Computed values

When magnesium indium selenide (space group P4̄2m) is calculated with hybrid DFT (HSE06), the average volume per atom is 29 Å³/atom. When TaCoCu₂ (space group Pmmn) is calculated with SevenNet-l3i5 (machine-learned potential), the average volume per atom is 13 Å³/atom. We ran DFT-PBEsol on BaLaZnNbO₆ (space group P1) and found that its average volume per atom is 13 Å³/atom. We ran DFT (LDA) on CoNi3 (space group P-6m2) (+0.5% biaxial strain in the (0001) plane) and found that its average volume per atom is 10 Å³/atom. When UCu₅ (space group F4̄3m) is calculated with r2SCAN-L, the average volume per atom is 14 Å³/atom. We ran hybrid DFT (HSE06) on YH3 (space group Pmmn) and found that its average volume per atom is 9 Å³/atom. In experiments on YH3 (P-3c1), the volume is 9.57 Å³/atom (diffraction). We ran HISS on MnFeNi₄Ga₂ (space group P4/mmm) (remark: doubtful: it relaxed to a cell whose proportions differ from the given one's by over 8%) and found that its average volume per atom is 12 Å³/atom. When Mn₃Pd₅ (space group P4/mmm) (no spin) is calculated with DFT (r2SCAN), the average volume per atom is 13 Å³/atom. We ran rev-vdW-DF2 on HfSnPt2Se8 (space group C2/m) and found that its average volume per atom is 23 Å³/atom. We ran PET-OMat-S+D3(BJ) (machine-learned potential) on In₂B₂Al₃As₇ (space group R3m) and found that its average volume per atom is 22 Å³/atom. When silver(I) metaphosphate (space group R3̄) is calculated with PET-OMat-S (machine-learned potential), the average volume per atom is 11 Å³/atom. In the lab, AgPO3 (P21/c) shows a volume of 13.11 Å³/atom (diffraction). We ran GAM on Hf₄AlC₂Se (space group P6̄m2) and found that its average volume per atom is 16 Å³/atom.